- In2AlN3 in P3m1: DFT (PBE) average volume per atom 14.2 Å^3/atom
- collinsite (MgCa2H4P2O10), under biaxial strain of -1% in the (001) plane: DFT (PBEsol) cell parameter a 5.387 angstrom, b-axis lattice constant 5.647 angstrom, c-axis length 6.808 angstrom, ρ 3.023 g/cm3, average nearest-neighbour interatomic distance 1.481 angstrom, minimum first-shell coordination distance d_min of Ca 2.347 angstrom [lab value: MgCa2H4P2O10 (P-1): a = 5.734, b = 6.78, c = 5.441 Å (single crystal, single-crystal diffractometry, on the paper's own axes); unstrained MgCa2H4P2O10 (collinsite, P-1): density = 2.955 g/cm³ (single crystal, calculated from X-ray cell)]
- Li2MnSiO4 in Fmm2, -1% biaxial strain in the (100) plane: DFT (PBEsol) cell parameter a 6.286 angstrom, b-axis lattice constant 6.186 angstrom, c-axis length 8.415 angstrom, ρ 3.266 g/cm3, average nearest-neighbour interatomic distance 1.769 angstrom, minimum first-shell coordination distance d_min of O 1.649 angstrom
- monoclinic Ni4GeSi3 in Pm, no. 6, under biaxial strain of -1.2% in the (001) plane: PET-OMat-S (machine-learned potential) average volume per atom 12.4 Å^3/atom
- tetragonal MnS (manganese sulfide) in P4/nmm, no. 129, under 2 GPa pressure: DFT (PBEsol) average volume per atom 15.5 Å^3/atom [lab value: MnS (F-43m) at ambient pressure: volume = 21.95 Å³/atom (diffraction)]
- orthorhombic Sc2YN3 in Cmcm, no. 63, -2.25% [010] uniaxial strain: DFT (PBE) theoretical band gap E_g 0.55 eV
- hexagonal Nb3Cr2N5 in P-6m2, no. 187: PET-OMat-S (machine-learned potential) lowest zone-center optical phonon frequency (negative if imaginary) 92.82 cm-1
- cubic perovskite cesium cadmium fluoride, under biaxial strain of +3% in the (111) plane: r2SCAN meta-GGA theoretical band gap E_g 4.01 eV
- AlB2-type Al2Th: r2SCAN meta-GGA (remark: without LO-TO splitting) maximum zone-center phonon frequency (no LO-TO splitting) 397 cm-1
- cubic Ag4Ni12PdLa6 in Im-3m, no. 229: DFT (PBE) E_f -0.27 eV atom⁻¹
- RuCoPt2Si8 in P2/m, at 2.5 GPa: PET-MAD-S 1.6 (machine-learned potential) average volume per atom 14.6 Å^3/atom
- rutile TiO2 in P42/mnm, +5.4% shear strain between [110] and [001]: r2SCAN meta-GGA theoretical lowest direct bandgap 2.154 eV [lab value: unstrained TiO2 (rutile, P42/mnm): smallest direct gap = 3.2 eV]
- cubic InN (indium nitride) in F-43m, no. 216: DFT (PBE) E_f 0.09 eV atom⁻¹ [lab value: InN (P63mc): formation enthalpy = -4.2 kcal/mol (298 K)]
- cubic germanium monosulfide in Fm-3m, no. 225: DFT (PBEsol) ρ 4.579 g/cm3, average nearest-neighbour interatomic distance 2.668 angstrom, cell parameter a 5.335 angstrom, mean S-site bond distance (CN = 6) 2.668 angstrom [lab value: GeS (amorphous): density = 3.31 g/cm³]
- K5CuS3 in P-62m: PBE+D3(BJ) (remark: doubtful: it includes the strain energy of another functional's geometry) E_f -0.93 eV atom⁻¹
- trigonal Ag5Pt in P-3m1, no. 164: r2SCAN meta-GGA theoretical band gap E_g 0.00 eV